With DFT (PBEsol), we obtain for ZnMg₂O₃ (I4/mmm) ((100)-plane biaxial strain: +1%) (remark: doubtful) a mh* (harmonic average over directions) of 0.841 m₀.

Calculations on Co3Ga (Pm-3m) (-2% biaxial strain in the (001) plane) with PBEsol+DMFT yield a largest long-lived d-shell local moment in the paramagnetic state of 0.724 μB, a max. instantaneous d moment of 1.558 μB and a quasiparticle mass enhancement of 2.214.

Calculations on CoFe₆ (R-3m) (P = 1.5 GPa) with hybrid DFT (HSE06) yield an average DOS within approximately ±0.2 eV of the Fermi level of 0.434 states/eV per atom, a spin polarization near EF of -57.61 % and a highest spin moment of any atom of 3.003 μB.

With PBEsol+DMFT, we obtain for MoB₃ (R-3m) a largest long-lived d-shell local moment in the paramagnetic state of 0.000 μB, a max. instantaneous d moment of 1.714 μB and a quasiparticle mass enhancement of 1.044.

Calculations on AlCo₂Fe₂ (R-3m) with DFT (r2SCAN) yield a lowest ω_opt(Γ) (< 0 if imaginary) of 213.9 cm^-1.

With hybrid DFT (HSE06), we obtain for Sr₄O₂TeSe (Amm2) a calculated energy band gap of 2.42 eV.

Calculations on PdTiSi (P4/nmm) with DFT (r2SCAN) yield a ρ of 6.710 g/cm³, an average nearest-neighbour interatomic distance of 2.499 Å, an a of 3.684 Å, a lattice parameter c of 6.650 Å and a Ti-site bond length averaged over the 8 nearest neighbours of 2.638 Å.

In experiments on unstrained RuTa (P4/mmm), the volume is 15.37 Å³/atom (diffraction). With PET-OMat-S (machine-learned potential), we obtain for β′-RuTa (uniaxially strained by -1.5% along [001]) a V/N of 15.9 Å3/atom.

Calculations on Li7TaO6 (R3) with DFT (r2SCAN) yield a mh* (harmonic average over directions) of 1.203 m₀.

With DFT (LDA), we obtain for CaK2Se2 (P-3m1) a me* of 0.24 m₀.

Calculations on CoCuLuBaO₅ (P4mm) with DFT (LDA) yield a calculated energy band gap of 0.00 eV.

Calculations on BiScPb₂O₆ (Fm-3m) (with the lattice vectors of Ba₂ScBiO₆) with hybrid DFT (HSE06) yield a calculated smallest direct gap of 3.399 eV.